DFT results

| Formula | Symmetry | System | Method | Remark | Theoretical bandgap [eV] | experimental value |
|---|---|---|---|---|---|---|
| ordered InP$_{0.2}$As$_{0.8}$ | No. 44 | - | mBEEF | - | 0.23 | - |
| HgVO3 | P-1 | - | HSE06+D3(BJ) | - | 2.91 | - |
| Ga1 Li1 O2 | No. 122 | - | HISS | - | 6.04 | Ga1 Li1 O2 (orthorhombic, Pna21): band gap 5.6 eV |
| La3FeC3 | Cmcm | - | HSE03 | - | 0.00 | - |
| Br6 K1 Rb1 Re1 | No. 216 | - | mTASK | not the ground state | 2.59 | - |
| PtPd3Au2 | P4/mmm | - | r²SCAN+SOC | - | 0.00 | - |
| (100)-oriented Bi1 Br1 Ca4 Te2 surface | No. 139 | 15.7-Å-thick slab | DFT-HSE06 | - | 1.88 | - |
| (001)-oriented Fe1 P1 Te1 surface | No. 14 | 5.5-Å-thick slab | HISS | - | 0.00 | - |
| CaPd3Au2 | R-3m | - | DFT-PBEsol | - | 0.00 | - |
| ScAg8 | I4/mmm | (110) surface, 18.3 Å film | BLYP | - | 0.00 | - |
| Au5 V1 | No. 10 | - | DFT-r2SCAN | - | 0.00 | - |
| 2H-CdI$_{2}$ | No. 164 | - | rev-vdW-DF2 | - | 2.17 | band gap 3.48 eV (an indirect gap, at 77 K, by optical absorption, on a single crystal) |